Calculated properties

## BiAsSe2Te (R3m)
PBE+D3(BJ) results
elastic constant C13: 27.77 GPa
elastic constant C33: 51.16 GPa
elastic constant C44: 35.54 GPa
VRH Poisson's ratio: 0.238

## ideal β-cristobalite GeO2
revPBE results
cell volume per atom: 21.4 Å³ per atom
expt.: GeO2 (P42/mnm): volume = 9.23 Å³/atom (diffraction)